Task: estimate the GW (G0W0 from PBE) result for ordered Mg₀.₅Zn₀.₅O (P-4m2).
Answer: computed band gap 3.59 eV
Measurements on Mg0.5Zn0.5O (alloy, P63mc) find a band gap of 4.5 eV (film).

Q: What does LDA give for NiCu₂O₃ (P4₂/mmc) (+1.2% strain applied along the [110] axis)?
A: The volume per atom is 10.0 Å^3/atom.

Q: What does PBE0 give for Ag₂K₃Rb₃O₂ (P4mm)?
A: The computed band gap is 1.71 eV.

Task: estimate the rev-vdW-DF2 result for InBN₂ (R32) (pressure: 4 GPa).
Answer: lattice parameter a 5.097 Å, c lattice constant 19.25 Å, ρ_calc 5.302 g/cm3, nearest-neighbor distance averaged over all atoms 1.621 Å, minimum first-shell coordination distance d_min of N 1.413 Å and maximum first-shell bond length around nitrogen 1.536 Å

Q: What does rigid-ion Morse (force field) give for CaZnO2 (R3m) (R3m order with 38% unlike pairs)?
A: The bulk modulus B0 is 141 GPa.

Task: estimate the PBE+D3(BJ) result for CuZnCl4 (P-4m2) (-0.75% biaxial strain in the (001) plane).
Answer: lattice parameter a 3.612 Å, c lattice constant 10.69 Å, ρ_calc 3.223 g/cm3, nearest-neighbor distance averaged over all atoms 2.263 Å, minimum first-shell coordination distance d_min of Cu 2.244 Å and maximum first-shell bond length around copper 2.244 Å

Task: estimate the LDA result for a 2D sheet of SnZnS₂.
Answer: average two-dimensional elastic modulus E2D 61.80 N/m

Q: What does LAK give for WGeSi (I4mm) (+2% biaxial strain parallel to (001))?
A: The mean density of states in a window of roughly ±0.2 eV centred on EF is 0.094 states/eV per atom.

Task: estimate the GGA-PBE result for Ge₅Si₇ (P3m1) (-1.5% biaxial strain in (10-10), no Poisson relaxation).
Answer: nearest-neighbor distance averaged over all atoms 2.375 Å, minimum first-shell coordination distance d_min of Si 2.352 Å and maximum first-shell bond length around silicon 2.406 Å

Q: What does GGA-PBEsol give for NbP (P63/mmc)?
A: The volume per atom is 15.5 Å^3/atom.

Q: What does HSE06@PBE give for ordered Hg₀.₅Zn₀.₅S (P3m1) (ε = +3% along [11-20], all other strain components zero)?
A: The computed Eg (direct) is 1.366 eV.

Q: What does GGA-PBEsol give for La₂F₃Br₃ (P-6)?
A: The modulus of rigidity (Hill average) is 13.94 GPa, the Hill Young's modulus EH is 38.63 GPa, the C11 is 80.01 GPa, the C12 is 37.38 GPa and the C13 is 43.33 GPa.